Simulation summary

Formula; Symmetry; System; Method; Remark; Theoretical bandgap [eV]; observed
SrYO2I; I4mm; -; LAK; -; 3.33; -
Sc2Ag2Cu2InGa; P-4m2; 1 + 1 superlattice; HSE12; -; 0.00; -
NaAlTe2; P-3m1; -; DFT (PBEsol); -; 0.63; -
Ga2Al2P3Sb; P3m1; -; DFT (PBEsol); -; 0.00; -
Mo6MgCd; Pm-3; superlattice, 1/1 stacking; HSE06 hybrid DFT; -; 0.00; -
Mn2Ir5Rh5; Pmmm; superlattice, 1/1 stacking; BEEF-vdW; -; 0.00; -
Ti3Pd; Pm-3n; -; vdW-DF3-opt1; -; 0.00; -
6R-TaS2; R3m; -; HISS; -; 0.00; -
NiAs-type AlP; P63/mmc; -; LAK; -; 0.00; AlP (F-43m): band gap = 2.45 eV (300 K, indirect absorption edge)
Nb3Ti2Mo2; R-3m; -; HISS; -; 0.00; -
YLuTa2N4; P-6m2; superlattice, 2/2 stacking; DFT (PBEsol); -; 0.00; -
CoIr2Si2; P-3m1; -; OFR2; -; 0.00; -
Pt10SnPb; Pmma; superlattice, 2/2 stacking; r2SCAN meta-GGA; -; 0.00; -
In2O; -; sheet, two layers, parallel, In over a deeper In; HSE06 hybrid DFT; -; 0.00; -
rock-salt SnTe; Fm-3m; -; r2SCAN meta-GGA; doubtful: the gap is so narrow that the bands may be crossed or inverted; 0.14; band gap = 0.18 eV (rock salt)
spinel TiS2; -; -; HSE06 hybrid DFT; -; 0.25; TiS2 (P-3m1): band gap = 0.2 eV (approximate, degenerate semiconductor)